First-principles data

crystal	space group	system	functional	mean atomic volume [Å^3/atom]	measured
CoNiCu	I4mm, #107	-	SevenNet-0 (machine-learned potential)	11.3	-
PbCdBr2I2	C2/m	-	rVV10	36.1	-
B₄P₂AsSb	P4̄m2, #115	-	PBEsol	13.5	-
V₄CrFe	P4/mmm, #123	+2% equibiaxial strain in (001)	PET-OMAD-S (machine-learned potential)	12.3	-
HSbS₂	C2/m, #12	-	BLYP+D3	23.0	-
Ta₃NbW₄	P4/mmm, #123	-	r2SCAN	16.8	-
MgHg3S2Se2	Fmm2	-	LDA	25.8	-
C54 TiGe2	Fddd	-	MS2	15.5	volume 15.97 Å³/atom (diffraction)
CuAgSe₄O₁₀	P1̄, #2	-	MACE-MPA-0+D3(BJ) (machine-learned potential)	15.0	-
In2Ga3P2As3	Imm2	-	HSE06	24.0	-
Ta₃Nb₃As₃Sb₂P	C2, #5	-	vdW-DF2	20.2	-
V₂Ir₃Al	P4/mmm, #123	-	PBEsol	13.4	-
HfFeIrIn	F4̄3m, #216	-	vdW-DF	16.9	-
TaRu5	Amm2	-	PBEsol	14.0	-
TiMoSi₂C₄	P3m1, #156	under 4 GPa	PET-OMat-S (machine-learned potential)	11.6	-
LuScN₂	P3m1, #156	-	PET-OMat-S (machine-learned potential)	12.5	-
RbNa4AuP2	R-3m	-	HSE06	26.0	-
YGdAl₄	F4̄3m, #216	-	AM05+U	20.0	-
PbBi₂HfO₆	R3, #146	-	HSE06	16.2	-
RuB2-type OsB₂	-	-	rMS-RPBEl	9.2	volume 9.14 Å³/atom (diffraction)
GeBi₂Se₄	R3m, #160	-	vdW-DF3-opt2	27.8	-
ZnCdSSe	Cm	+1% biaxial strain in the (001) plane	Stillinger-Weber (force field)	24.1	-
CaSnS₃	R3̄c, #167	-	revTPSS	23.2	-
wurtzite BP	P63mc	-	r²SCAN+D3(BJ)	11.5	BP (F-43m): volume 11.68 Å³/atom (diffraction)